First-principles data

Within PET-OMat-S (machine-learned potential), Y3Hg4Al2 (C2/m) is found to have a lowest optical phonon at the zone centre (negative if imaginary) of 33.64 cm⁻¹.
Within r2SCAN+D3(BJ), C30H36Br2N2O4 (P-1) (at 1 GPa) is found to have a volume of 8.6 Å³ per atom. In the lab, C30H36Br2N2O4 (P-1) at ambient pressure shows a volume of 9.52 Å³/atom (153 K, diffraction).